* Be$_2$P$_4$SiSn (I$\bar{4}$): GGA-PBEsol volume 17.9 Å³ per atom
* BiCu$_2$Sn (P$\bar{3}$m1), (10$\bar{1}$0) surface, 7.3 Å thick film: r²SCAN mean distance to the nearest neighbour 2.574 Å, distance between the film's outermost nuclei 6.194 Å, shortest distance between two atoms 2.433 Å
* Cu$_5$Pd$_7$, slab cut parallel to the (100) plane, approximately 7 Å in thickness, {10-10}-oriented in the parent hexagonal frame, zinc in place of the outermost copper: DFT-LDA work function 5.30 eV
* OScTi (P4/nmm), neutral point defect O$_{i}$, simulation box of 24 atoms: r²SCAN largest shift of a host atom 0.237 Å
* ordered Ta$_{0.5}$Nb$_{0.5}$P (Pc): SOGGA formation energy -1.09 eV per atom
* Ga$_4$Sb$_2$SeSn (I$\bar{4}$2m), point defect Te$_{Sb}$, site fraction 1/8: r²SCAN lattice constant a 6.090 Å, lattice constant c 12.19 Å, mean distance from the doped site to its 4 nearest neighbours 2.758 Å, change in volume per atom 1.296 %
* PdS$_6$Ta$_2$ (C2/m), point defect Si$_{S}$ (site 3 of 3), site fraction 1/18: r2SCAN-L (remark: doubtful: it includes the strain energy of another functional's geometry) substitution energy 2.67 eV
* LaRu$_4$Y (F$\bar{4}$3m), neutral point defect Ru$_{Y}$, simulation box of 24 atoms: r²SCAN density of states within about 0.4 eV of the Fermi level 1.366 states/eV per atom
* NiAs-type AlP, point defect N$_{P}$, site fraction 1/24: r²SCAN lattice constant a 3.572 Å, lattice constant c 5.705 Å, mean distance from the doped site to its 6 nearest neighbours 2.347 Å, change in volume per atom -0.817 %
* LuZnSn2 (P4/nmm), (100) surface, 6.4 Å film: r2SCAN+SOC density of states within about 0.2 eV of the Fermi level 0.612 states/eV per atom
* HfLa$_2$Pt$_4$Sc$_2$Zr (C222): vdW-DF-cx volume 22.5 Å³ per atom
* Pb3PdO4 (I4/mmm): DFT-LDA reflectance at 589 nm 42.33 %, refractive index at 589 nm 3.918, extinction coefficient at 589 nm 1.729, refractive index at 193 nm 1.206, extinction coefficient at 193 nm 2.037
* Ge$_2$IrTi$_2$ (C2/m), (001) surface, 8.4 Å thick film: GGA-PBEsol work function 4.16 eV
* Zr2MnRh, (110) film, about 11 Å thick, with Ti for the outermost Mn: r²SCAN (remark: doubtful) work function 4.03 eV
* CHf$_3$Sb (Cmcm), point defect Cl$_{C}$, site fraction 1/6: GGA-PBEsol substitution energy 1.34 eV
* PdRh$_2$Se$_4$ (Fd$\bar{3}$m): r²SCAN lattice constant a 10.40 Å
* As$_2$BaHfO$_8$ (C2/m): HSE density 5.094 g/cm³, mean distance to the nearest neighbour 1.800 Å, lattice constant a 8.728 Å, lattice constant b 5.563 Å, lattice constant c 7.980 Å, β of the conventional cell 92.67 °
* Te$_2$Zr (P6$_3$mc), 2D slab, 3-layer: HSE06+D3(BJ) calculated band gap 0.00 eV
* MnNi$_3$Pd (Imm2): GGA-PBEsol net magnetic moment 1.08 μB per atom
* AtNaO$_6$Sr$_2$ (Fm$\bar{3}$m): GGA-PBEsol mean electron effective mass 0.42 electron masses
* Cu5Ge (C2/m): r²SCAN lattice constant a 8.098 Å, lattice constant b 3.687 Å, lattice constant c 5.123 Å
* ordered In$_{0.4}$Ga$_{0.6}$N (Imm2): HSE calculated widest gap near the Fermi level 1.645 eV, calculated gap between filled and empty levels 1.645 eV [experimental value: In0.4Ga0.6N (alloy, P63mc): band gap 2.05 eV (film, optical transmission)]
* Ba$_2$S$_6$SnSr$_3$ (C2): r²SCAN (remark: doubtful) hole mass (harmonic mean over directions) 3.560 m_e
* BaGa$_2$Ni$_2$ (I4/mmm), (100) surface, 6.2 Å thick film: GGA-PBEsol work function 3.47 eV